First-principles data

According to DFT (r2SCAN), tetragonal ZrTi2AgN (P4/mmm) (ε = +2% along [110], all other strain components zero) (remark: without LO-TO splitting) has a highest Γ-point phonon frequency of 583 cm⁻¹. At the DFT (r2SCAN) level, trigonal La3As2Bi (P-3m1) (remark: without LO-TO splitting) shows a highest Γ-point phonon frequency of 176 cm⁻¹. At the DFT-PBEsol level, Ca2LuWO6 (C2/m) (on the lattice of Sr2LuWO6) (remark: without LO-TO splitting) shows a highest Γ-point phonon frequency of 733 cm⁻¹. At the HISS level, tetragonal MgTi2W (P4/mmm) (remark: without LO-TO splitting) shows a highest Γ-point phonon frequency of 315 cm⁻¹. At the DFT (r2SCAN) level, trigonal HfTi3Ge2C6 (P3m1) (remark: without LO-TO splitting) shows a highest Γ-point phonon frequency of 766 cm⁻¹. According to r2SCAN+D3(BJ), monoclinic InGaSe2Te (Cm) (under biaxial strain of -1.5% in the (001) plane) (remark: without LO-TO splitting) has a highest Γ-point phonon frequency of 303 cm⁻¹. At the DFT (r2SCAN) level, Gd2MnCo2 (Immm) (remark: not the ground state; without LO-TO splitting) shows a highest Γ-point phonon frequency of 200 cm⁻¹. According to bond-order (force field), orthorhombic Cd5Se3Te2 (Imm2) (under biaxial strain of +1.6% in the (010) plane) (remark: without LO-TO splitting) has a highest Γ-point phonon frequency of 218 cm⁻¹. At the MACE-MPA-0 (machine-learned potential) level, SrMgS2O8 (R-3) (remark: without LO-TO splitting) shows a highest Γ-point phonon frequency of 1110 cm⁻¹. At the HSE06+D3 level, monoclinic YClBr2 (C2/m) (under biaxial strain of +0.75% in the (001) plane) (remark: without LO-TO splitting) shows a highest Γ-point phonon frequency of 259 cm⁻¹. According to DFT (r2SCAN), Hf2Se (P63/mmc) (remark: without LO-TO splitting) has a highest Γ-point phonon frequency of 214 cm⁻¹. According to rVV10, 3R-MoS2 (R3m) (+2.4% shear strain between [1-100] and [0001]) (remark: without LO-TO splitting) has a highest Γ-point phonon frequency of 441 cm⁻¹. When unstrained MoS2 (P63/mmc) is measured, the highest zone-centre phonon is 470 cm⁻¹ (300 K, infrared reflectivity). According to DFT-PBEsol, orthorhombic zinc monoarsenide (uniaxially strained by -2.4% along [010]) (remark: without LO-TO splitting) has a highest Γ-point phonon frequency of 255 cm⁻¹. At the hybrid DFT (HSE06) level, ZrHf2Ru (P4mm) (remark: without LO-TO splitting) shows a highest Γ-point phonon frequency of 206 cm⁻¹. According to MACE-MPA-0 (machine-learned potential), LaAgOSe (P4/nmm) (remark: without LO-TO splitting) has a highest Γ-point phonon frequency of 423 cm⁻¹. At the DFT-PBEsol level, hexagonal sodium peroxide (P6_3/mmc) (under 1.5 GPa) (remark: without LO-TO splitting) shows a highest Γ-point phonon frequency of 789 cm⁻¹. In the lab, NaO (P-62m) at ambient pressure shows a highest zone-centre phonon of 794 cm⁻¹ (powder, Raman).